Formula & Symmetry & Case & Method & Remark & Result & observed \\
\hline
Cs$_2$TiBr$_5$I & I4mm & (110) biaxial strain, ε = -0.5% & r²SCAN+rVV10 & - & cell volume per atom 34.6 A^3/atom & - \\
TiSe2 & P63mc & -1.6% biaxial strain in the (0001) plane & DFT-LDA & - & D(E) averaged from about 0.2 eV below to about 0.2 eV above E$_F$ 0.364 states/eV per atom; strain-induced change in total energy 4.687 meV/atom; average in-plane stress (tensile positive) -2.188 GPa & - \\
chalcopyrite ZnGeAs$_2$ & - & - & HSE & - & calculated electronic band gap 0.97 eV & band gap = 1.15 eV \\
Zr8Pt2AgAu & I4/mmm & -1.6% biaxial strain in the (100) plane & EAM (force field) & without LO-TO splitting & highest-frequency Γ mode without LO–TO splitting 194 cm^-1 & - \\
W3CrSi2C6 & P3m1 & - & HSE & - & D(E) averaged from about 0.4 eV below to about 0.4 eV above E$_F$ 0.277 states/eV per atom; spin polarisation near the Fermi level 24.55 %; largest on-site spin moment 2.356 Bohr magnetons & - \\
InAlBP$_3$ & Cm & - & PET-OMAD-S (machine-learned potential) & - & bulk elastic modulus 92 GPa & - \\
MgGe$_3$O$_4$ & I4mm & - & MVS & - & conduction-band effective mass 0.46 m_e & - \\
B2 RhAl & Pm-3m & +2% biaxial strain in the (111) plane, other dimensions held & optPBE-vdW & - & lowest zone-centre optic mode frequency (negative when imaginary) 233.5 cm^-1 & - \\
In4Al2N3P3 & C222 & - & GGA-PBEsol & - & bulk elastic modulus 101 GPa & - \\
Na$_2$KPS$_4$ & I$\bar{4}$2m & - & GGA-PBEsol & - & ε$_s$ 8.3 & - \\
La$_2$Pt$_4$ZnAg$_3$ & C222 & - & PET-MAD-S 1.6 (machine-learned potential) & - & cell volume per atom 20.4 A^3/atom & - \\
Zr$_3$Mo$_3$C$_4$ & C2 & - & GGA-PBEsol & - & D(E) averaged from about 0.2 eV below to about 0.2 eV above E$_F$ 0.535 states/eV per atom; polycrystalline shear modulus in the Voigt-Reuss-Hill approximation 119.6 GPa; modulus of elasticity (Hill average) 308.4 GPa; Poisson's ratio ν$_H$ in the Hill approximation 0.289; v$_L$ (polycrystal) 7.206 km/s; S-wave velocity of the polycrystalline material 3.926 km/s & - \\
Ag3Te2 & P-3m1 & - & DFT-LDA & - & D(E) averaged from about 0.2 eV below to about 0.2 eV above E$_F$ 0.424 states/eV per atom & - \\
GaAl$_3$P$_3$Sb & Pmm2 & - & HSE & - & calculated lowest direct bandgap 1.508 eV & - \\
MgNi & R-3m & - & vdW-DF-C09 & - & cell volume per atom 14.2 A^3/atom & - \\
CdSnTeO$_6$ & P312 & - & GGA-PBEsol & - & calculated electronic band gap 1.40 eV & - \\
BaAgSi & P63/mmc & on the lattice of BaCuSi & HSE & - & calculated electronic band gap 0.00 eV & - \\
CsRbHg2Bi2 & P4mm & - & DFT-LDA & - & lowest zone-centre optic mode frequency (negative when imaginary) 33.40 cm^-1 & - \\
NbRuAs & F$\bar{4}$3m & - & r²SCAN & - & ΔE$_f$ -0.61 eV/atom & - \\
Cs$_2$TaOBrF$_4$ & I4mm & - & GGA-PBEsol & - & directional harmonic mean hole mass ⟨1/m$_h$*⟩⁻¹ 1.689 m_e & - \\
Ti2NbCu & Fm-3m & - & GGA-PBEsol & - & cell volume per atom 15.2 A^3/atom & - \\
NbMo$_2$ & Cmme & - & DFT-LDA & - & D(E) averaged from about 0.2 eV below to about 0.2 eV above E$_F$ 0.579 states/eV per atom & - \\
tetragonal SiS$_2$ & - & - & r²SCAN & doubtful: two programs disagree under PBEsol & lattice contribution to the c-axis thermal conductivity at room temperature 17.65 W/m-K & - \\
Sn2PbSi5 & Cm & - & GGA-PBEsol & - & polycrystalline shear modulus in the Voigt-Reuss-Hill approximation 37.79 GPa; modulus of elasticity (Hill average) 94.53 GPa; frequency of the highest optical mode at Γ in the computed cell 476.7 cm^-1; alloy formation enthalpy from the Cm parent compounds Sn$_3$Si$_5$ and Pb$_3$Si$_5$ 4.271 meV/atom; Poisson's ratio ν$_H$ in the Hill approximation 0.251; v$_L$ (polycrystal) 4.880 km/s & - \\
Al$_5$Ga & Cmmm & - & GGA-PBEsol & - & room-temperature resistivity 3.6 μΩ·cm & - \\
AuF & I4/mmm & - & r²SCAN+rVV10 & without LO-TO splitting & highest-frequency Γ mode without LO–TO splitting 227 cm^-1 & - \\
CsAlS2 & C2/c & +0.8% uniaxial strain along [010] & rev-vdW-DF2 & - & cell volume per atom 30.9 A^3/atom & - \\
WN$_2$ & P$\bar{6}$m2 & (10$\bar{1}$0) biaxial strain, ε = -2.4% & r²SCAN & - & lowest zone-centre optic mode frequency (negative when imaginary) 586.9 cm^-1; mean electronic dielectric constant ε$_∞$ 12.90; static refractive index n(0) averaged over directions 3.591 & - \\
zinc blende AlN & - & (001) biaxial strain, ε = +1.5% & DSH & - & calculated electronic band gap 5.22 eV & unstrained AlN (zincblende, F-43m): band gap = 5.4 eV (indirect) \\
YScO$_4$ & Cm & - & DFT-LDA & doubtful: it includes the strain energy of another functional's geometry & ΔE$_f$ -3.35 eV/atom & - \\
CsAgSe & P6$_3$/mmc & - & BEEF-vdW & - & cell volume per atom 34.9 A^3/atom & - \\
LaCuPdIn & R3m & - & PET-OMat-S (machine-learned potential) & without LO-TO splitting & highest-frequency Γ mode without LO–TO splitting 169 cm^-1 & - \\